Within vdW-DF-cx, the (110) ZnRu2Ge surface (P4/mmm) (film thickness 6.3 Å) (remark: doubtful: it includes the strain energy of another functional's geometry) is found to have a specific surface energy of 2.00 J/m².
Within GGA-PBEsol, Li2CoCl4 (Cmmm) is found to have a highest spin magnetic moment among all atomic sites of 2.475 Bohr magnetons. When Li2CoCl4 (Cmmm) is measured, the ordered moment is 2.1 μB (for Co, 1.5 K, zero-field neutron powder diffraction).
C15 V2Zr (Fd-3m) was studied in GGA-PBE, where its N(E) within ~0.4 eV of E_F equals 1.807 states/eV per atom.
Within PBE+D3(BJ), Sn3PbI8 (P-3m1) is found to have a mass density of 5.381 g/cc, a mean NN distance of 3.193 angstrom, a lattice parameter along the a axis of 8.984 angstrom, a lattice constant c of 6.969 angstrom, a mean interatomic distance between lead and its 6 nearest neighbouring atoms of 3.233 angstrom and a mean interatomic distance between tin and its 6 nearest neighbouring atoms of 3.189 angstrom.
Within HSE06@PBE, an isolated sheet of ordered GeS0.5Se0.5 (Pmc21) (4-layer slab) is found to have a calculated minimum direct band gap of 1.356 eV. Experimentally, bulk GeS0.5Se0.5 (alloy, Pnma) has a smallest direct gap of 1.38 eV (polarised absorption and photoreflectance).
Within GGA-PBE, a boron atom occupying a carbon lattice site in NaCl-type HfC (1 of 16 replaced) is found to have a N(E) within ~0.4 eV of E_F of 0.161 states/eV per atom.
The (110) surface of rock-salt ZrN (Fm-3m) (6.5 Å film) was studied in GGA-PBEsol (remark: doubtful: it includes the strain energy of another functional's geometry), where its specific surface energy equals 2.92 J/m².
Within HSE06@PBE, a (100) thin film of Ga2O3 (~12 Å thick, outermost Ga replaced by Al) is found to have an ionization potential (IP) of 8.09 eV.
Within GGA-PBEsol, the (001) CrB-type CaSi surface (film thickness 5.8 Å) is found to have a N(E) within ~0.2 eV of E_F of 1.099 states/eV per atom.
A platinum atom occupying an iron lattice site in FeAl3Co4 (Im-3m) (1 of 4 replaced) was studied in DFT-LDA, where its N(E) within ~0.4 eV of E_F equals 0.700 states/eV per atom, its spin polarization ratio near the Fermi energy equals -2.13 %, its net μ_spin per cell equals 15.71 Bohr magnetons and its highest spin magnetic moment among all atomic sites equals 2.619 Bohr magnetons.
Within GGA-PBEsol, a neutral Cd vacancy (site 1 of 2) in MgCdZnO3 (Cm) (36-atom cell) is found to have a net μ_spin per cell of 2 Bohr magnetons and a highest spin magnetic moment among all atomic sites of 0.260 Bohr magnetons.
FeMo2Ni2 (C2/m) was studied in PET-OMat-S (machine-learned potential) (remark: not the ground state), where its VRH shear modulus G equals 77.33 GPa, its Young's modulus E in the Hill approximation equals 207.5 GPa, its largest normal-mode wavenumber at the simulation cell's Brillouin-zone center equals 296.1 cm-1, its enthalpy of mixing ΔH_mix from the C2/m end members Fe3Ni2 and Mo3Ni2 equals 7.526 meV atom⁻¹, its Voigt-Reuss-Hill Poisson ratio ν_VRH equals 0.342 and its longitudinal wave velocity of the polycrystalline aggregate equals 5.815 km s⁻¹.
Within GGA-PBEsol, ordered Ga0.5Al0.5Bi (P3m1) is found to have a N(E) within ~0.4 eV of E_F of 0.085 states/eV per atom.
Within HSE06@PBE, the (010) Ca4PAsI2 surface (C2/m) (film thickness 4.4 Å) is found to have a calculated bandgap energy of 2.19 eV.
Within HSE03, wurtzite AlAs (P63mc) is found to have a calculated bandgap energy of 2.25 eV. In the lab, AlAs (zinc blende, F-43m) shows a band gap of 2.2 eV (300 K).
Within GGA-PBE, the (11-20) ordered Mg0.5Cd0.5Se0.75Te0.25 surface (P3m1) (film thickness 11.0 Å) is found to have an ionization potential (IP) of 5.76 eV.